First-principles data

## CaZn2Cu3 (Cmmm, orthorhombic), uniaxial [100] strain of +3%
SevenNet-0 (machine-learned potential) results
average volume per atom: 16.4 Å^3/atom

## Ag5Cr2Ni5O12 (C2)
PBE+U results
average volume per atom: 11.2 Å^3/atom

## rock-salt GaN (Fm-3m)
PBE results
average volume per atom: 9.8 Å^3/atom
expt.: GaN (P63mc): volume 11.52 Å³/atom (diffraction)

## CuMg (Pm-3m, cubic)
r2SCAN results
average volume per atom: 15.3 Å^3/atom

## GaB7N4P4 (Pmm2, orthorhombic), at 3 gigapascals
PET-OMAD-S+D3(BJ) (machine-learned potential) results
average volume per atom: 11.1 Å^3/atom

## TiNiGe2 (Pmn21)
PBEsol results
average volume per atom: 14.3 Å^3/atom

## Heusler MnCo2Si
r2SCAN results
average volume per atom: 10.9 Å^3/atom
expt.: volume 11.09 Å³/atom (diffraction)

## CsKSn2Cl6 (P4/mmm, tetragonal)
PET-OMat-S (machine-learned potential) results
average volume per atom: 35.3 Å^3/atom